Calculated properties

Calculations on hcp Er with OFR2 yield an a-axis lattice constant of 3.549 Å and a lattice constant c of 5.499 Å. Measurements on it find a = 3.559, c = 5.595 Å (hexagonal close-packed).
With vdW-DF-cx, we obtain for lillianite Pb3Bi2S6 a calculated smallest valence-to-conduction band separation at the same k-point of 0.65 eV.
With SCAN, we obtain for monoclinic Tl2Hg3Te4 (C2/c) a ΔEf of -0.22 eV/atom.
With DFT (PBE), we obtain for Mo2S3 (P21/m) a spin magnetic moment μS on the molybdenum atom of 0.00 Bohr magnetons.
With r2SCAN, corrected for spin-orbit coupling, we obtain for orthorhombic I (Cmce) a calculated band gap of 1.06 eV. In experiments on I (Cmce), the band gap is 1.3 eV.
Calculations on demicheleite-(I) (BiSI) (Pnma) with PBE0 (remark: it relaxed far from the starting structure) yield a calculated band gap of 3.23 eV. Experiment gives it a band gap of 1.59 eV.
With rVV10, we obtain for brownmillerite Sr2Co2O5 (Ima2) a spin magnetic moment μS on the cobalt atom of 2.44 Bohr magnetons and a spin magnetic moment μS on the oxygen atom of 0.33 Bohr magnetons. As measured, it has an ordered moment of 3.12 μB (for Co, give or take 0.13, the larger of two, on the octahedral site, at 10 K, by neutron diffraction, on a powder).
With r2SCAN+D3, we obtain for hexagonal In2BP3O12 (P63/m) an a-axis lattice constant of 8.166 Å and a lattice constant c of 7.771 Å. Experimentally, In2BP3O12 (P63/m) has a = 8.17, c = 7.737 Å (293 K, diffraction).
With revTPSS, we obtain for marshite (CuI) a V/N of 26.9 Å³ per atom. Measurements on it find a volume of 27.74 Å³/atom (diffraction).
Calculations on monoclinic In6S7 (P21/m) (on the r2SCAN structure) with G0W0@PBE yield a calculated smallest valence-to-conduction band separation at the same k-point of 0.95 eV. Experiment gives it a band gap of 0.64 eV (single crystal, electrical conductivity and Hall coefficient against temperature).
With PBE0, we obtain for K3Cu3Th2S7 (Cmcm) an a-axis lattice constant of 4.074 Å, a unit-cell parameter b of 14.295 Å and a lattice constant c of 24.699 Å.
Calculations on antifluorite Li2Te with r2SCANh yield an a-axis lattice constant of 6.512 Å. As measured, it has a = 6.517 Å (antifluorite).
Calculations on Ti2AlC MAX phase (P63/mmc) with AM05 yield a net spin moment of 0.00 Bohr magnetons per atom.
Calculations on wurtzite GaN (P63mc) with BEEF-vdW yield a ΔEf of -0.40 eV/atom. Experiment gives GaN (P63mc) a formation enthalpy of -37.7 kcal/mol (standard heat of formation extracted from N2 equilibrium pressure curve, equilibrium N2 pressure).
Calculations on α-MgH2 (P42/mnm) with OFR2 yield an a-axis lattice constant of 4.461 Å and a lattice constant c of 2.973 Å. In the lab, MgH2 (P42/mnm) shows a = 4.517, c = 3.02 Å (tetragonal).
With r2SCANh, we obtain for eta′-Cu6Sn5 an a-axis lattice constant of 10.989 Å, a unit-cell parameter b of 7.244 Å, a lattice constant c of 9.823 Å and a unit-cell angle β of 98.74 °. Measurements on it find a = 11.022, b = 7.282, c = 9.827 Å (on the paper's own axes).
Calculations on spinel MnCr2S4 (Fd-3m) with HSE06+D3 (remark: D3 may have made this false) yield a calculated smallest valence-to-conduction band separation at the same k-point of 2.58 eV.
Calculations on monoclinic K2AgIn3Se6 (C2/c) with DFT (PBE) yield a calculated smallest valence-to-conduction band separation at the same k-point of 1.06 eV.
With DFT (PBEsol), we obtain for trigonal (NH4)6Sb4(SO4)3F12 (P3) an ε(0) of 9.9. In experiments on it, the static permittivity is 7.6 (single crystal, along a, independent of temperature).
Calculations on Cs3Bi2I6Cl3 (P-3m1) with rVV10 yield a V/N of 42.3 Å³ per atom.
Calculations on C15 ZrZn2 (Fd-3m) with hybrid DFT (HSE06) yield a ΔEf of -0.33 eV/atom. In experiments on ZrZn2 (Fd-3m), the formation enthalpy is -148 kJ/mol (298 K).
With revPBE+D3, we obtain for chalcopyrite ZnGeAs2 a bulk modulus of 70 GPa.
With r2SCAN+U, we obtain for rhombohedral CuCrO2 (R-3m) (remark: without LO-TO splitting) a top zone-centre optical mode of 703 cm-1. Experimentally, it has a highest zone-centre phonon of 703 cm⁻¹ (3-layer polytype, powder, Raman).
With DFT (PBE), we obtain for CaAl4O7 (C2/c) a ΔEf of -3.04 eV/atom. Experimentally, CaAl4O7 (C2/c) has a formation enthalpy of -4007 kJ/mol (298 K, alkali borate solution calorimetry at 1063 K).